Calculated properties

V3Ga [Cmmm, #65] by r2SCAN+rVV10 => density of states within about 0.2 eV of the Fermi level 1.013 states/eV per atom, mean Fermi velocity 2.988 10⁵ m/s
SbGa2P2As [Imm2, #44], (100) facet, 5.9 Å film by DFT (PBE) => surface energy 0.58 J/m²
gamma-GaSe [R3m], sheet, 1 layer by PBE0@PBE => ionization potential 6.63 eV [experimental value: GaSe (phase not stated): ionisation energy = 5.4 eV]
Sc3In2GaN6 [R3, #146] by PW91 (remark: doubtful: it includes the strain energy of another functional's geometry) => formation energy -0.91 eV per atom
Cd2SbTaAs4 [Pmm2, #25], S on the As site (S_As) (next to 2 Cd and 2 Sb), 1 in 16 by rev-vdW-DF2 => calculated gap between filled and empty levels 0.000 eV
Mg3SSe2 [I-4m2, #119] by r2SCAN meta-GGA (remark: doubtful: it includes the strain energy of another functional's geometry) => formation energy -1.53 eV per atom
Pb2Ge5Si5 [P3m1, #156], neutral Ge-site vacancy (V_Ge) (site 3 of 5), 36-atom cell by DFT (PBEsol) => mean outward shift of the defect site's first shell of neighbours -0.480 Å, largest shift of a host atom 1.122 Å
NiCuAl [P3m1, #156], Ge on the Al site (Ge_Al), 11.1% Ge by DFT (PBE) => density of states within about 0.4 eV of the Fermi level 0.585 states/eV per atom
Sc4InN5 [I4/m, #87] by r2SCAN meta-GGA => lattice constant a 7.187 Å, lattice constant c 4.536 Å
TiW4 [R-3m, #166], (0001) facet, 9.2 Å film by DFT (PBE) => mean distance to the nearest neighbour 2.608 Å, distance between the film's outermost nuclei 7.723 Å, shortest distance between two atoms 2.499 Å
delta-AuSn [P63/mmc, #194], (11-20) facet, 4.3 Å film by PET-OMAD-S (machine-learned potential) => surface energy 0.68 J/m²
Na2Zn2S3 [P21/c, #14], (010) facet, 7.1 Å film by SCAN (remark: doubtful: it includes the strain energy of another functional's geometry) => surface energy 0.41 J/m²
bcc Ta, (110) facet, 13.9 Å film by WC => density of states within about 0.2 eV of the Fermi level 1.272 states/eV per atom
Hf3TiN4 [Pm-3m, #221], Zr on the Ti site (Zr_Ti), 1 in 4 by r2SCAN meta-GGA => density of states within about 0.4 eV of the Fermi level 0.329 states/eV per atom
CdZnS2 [P3m1] by PET-MAD-S 1.6 (machine-learned potential) => volume 22.4 Å³ per atom
Li3PS4 [I-42m, #121], (100) facet, 5.5 Å film by PW91 => calculated band gap 2.73 eV
Sb2SeTe2 [R3m], sheet, 2 layers by rev-vdW-DF2 => calculated smallest direct gap 0.381 eV [experimental value: bulk Sb2SeTe2 (alloy, R-3m): band gap = 0.24 eV (300 K, infrared transmission)]
L10 FeNi [P4/mmm] by DFT (PBEsol) => density 8.840 g/cm³, mean distance to the nearest neighbour 2.468 Å, mean distance from Fe to its 12 nearest neighbours 2.478 Å, mean distance from Ni to its 12 nearest neighbours 2.478 Å [experimental value: FeNi (tetrataenite, P4/mmm): density = 8.275 g/cm³ (calculated from cell)]
Ba2HfPbO6 [P4/mmm, #123] by r2SCAN meta-GGA => volume 15.1 Å³ per atom
PtAg2Au3 [P4mm, #99] by DFT-LDA => density of states within about 0.4 eV of the Fermi level 0.358 states/eV per atom
rammelsbergite (NiAs2), (100) facet, 11.7 Å film by DFT (PBEsol) => density of states within about 0.2 eV of the Fermi level 0.334 states/eV per atom
CoNiSi2 [Pmc21, #26], (010) facet, 17.3 Å film by DFT (PBEsol) => mean distance to the nearest neighbour 2.242 Å, distance between the film's outermost nuclei 16.29 Å, shortest distance between two atoms 2.192 Å
rock-salt CaTe [Fm-3m, #225], (110) facet, 6.7 Å film by HSE06 hybrid DFT => calculated smallest direct gap 1.677 eV
cubic BaZrO3, neutral O-site vacancy (V_O), 35-atom cell, from the pure elements by SevenNet-l3i5 (machine-learned potential) => formation energy 6.22 eV